Calculated properties

| Crystal | expt. | Method | Volume [Å³/atom] |
|---|---|---|---|
| orthorhombic Ta₃N₅ | volume 12.73 Å³/atom (diffraction) | DFT-r2SCAN | 12.8 |